Computed values

ordered Sn<sub>0.25</sub>Si<sub>0.75</sub>AsS [P1, triclinic] was studied in HSE06+D3(BJ), where its computed electronic band gap equals 1.60 eV. CaAgTeBr [R-3m, rhombohedral] was studied in HSE06+D3, where its computed electronic band gap equals 2.59 eV. PdIr<sub>3</sub>Ge<sub>2</sub> [P-6m2, hexagonal] was studied in GGA-PBEsol, where its computed electronic band gap equals 0.00 eV. Ge<sub>3</sub>Si<sub>4</sub>C<sub>3</sub> [R3m, rhombohedral] was studied in GGA-PBEsol, where its computed electronic band gap equals 0.00 eV. Sc<sub>2</sub>PSe [Pmmn, orthorhombic] was studied in optPBE-vdW, where its computed electronic band gap equals 0.00 eV. Within PBE0-1/3, Nb2Br7Cl [Cm] is found to have a computed electronic band gap of 3.09 eV. RaPtCl6 [R-3m] was studied in DFT-LDA, where its computed electronic band gap equals 1.40 eV. Co<sub>3</sub>PtCu<sub>3</sub> [R3m, rhombohedral] was studied in WC, where its computed electronic band gap equals 0.00 eV. Within HSE03, B2 UAs is found to have a computed electronic band gap of 0.00 eV. As measured, UAs (Fm-3m) has a band gap of 0 eV (a metal, no gap). Within r²SCAN, ordered Mg<sub>0.5</sub>Cd<sub>0.25</sub>Zn<sub>0.25</sub>Te [I-42m, tetragonal] (biaxially strained by -2% in the (001) plane) is found to have a computed electronic band gap of 2.13 eV. β-GaS was studied in rev-vdW-DF2, where its computed electronic band gap equals 1.44 eV. Experiment gives GaS (P63/mmc) a band gap of 2.62 eV (beta, hexagonal layered, single crystal, 10 K, optical transmission). Ag<sub>3</sub>PS<sub>4</sub> [Pmn2<sub>1</sub>, orthorhombic] was studied in HSE, where its computed electronic band gap equals 2.25 eV. When it is measured, the band gap is 2.43 eV (powder, diffuse reflectance). MoCr<sub>2</sub>Ge [Ama2, orthorhombic] (biaxially strained by -3% in the (010) plane) was studied in DFT-LDA, where its computed electronic band gap equals 0.00 eV. Within rev-vdW-DF2, AgSnGaF<sub>6</sub> [P3, trigonal] (+1.5% biaxial strain parallel to (0001), zero out-of-plane strain) is found to have a computed electronic band gap of 3.50 eV. CsKNaYCl6 [F-43m] was studied in HSE, where its computed electronic band gap equals 6.36 eV. Au6BBi2 [Fm-3m] was studied in rev-vdW-DF2, where its computed electronic band gap equals 0.00 eV. Within HSE, CaScSb2 [I4/mmm] (+1.2% biaxial strain in the (001) plane) is found to have a computed electronic band gap of 0.00 eV. VSe [P63/mmc] (+2% biaxial strain in the (0001) plane) was studied in HSE (remark: not the ground state; doubtful), where its computed electronic band gap equals 1.21 eV. Pt<sub>7</sub>Ni<sub>4</sub> [P-1, triclinic] (biaxially strained by +1% in the (010) plane) was studied in PBEsol+DMFT, where its computed electronic band gap equals 0.00 eV. Within HSE03, CsCN<sub>5</sub>O<sub>2</sub> [Cc, monoclinic] (cell parameters taken from RbCN<sub>5</sub>O<sub>2</sub>) is found to have a computed electronic band gap of 4.17 eV. PtRhNiAl3 [P4mm] (-2.4% uniaxial strain along [110]) was studied in HSE, where its computed electronic band gap equals 0.00 eV. Within WC, WMo<sub>6</sub> [C2/m, monoclinic] is found to have a computed electronic band gap of 0.00 eV. SrZnO2 [R-3m] (+1% biaxial strain in the (10-10) plane) was studied in HSE, where its computed electronic band gap equals 3.75 eV. Measurements on SrZnO2 (Pnma) find a band gap of 3.95 eV (nanostructure, optical absorption edge). Within BLYP, Bi<sub>2</sub>SbS<sub>2</sub> [C2/m, monoclinic] is found to have a computed electronic band gap of 0.28 eV.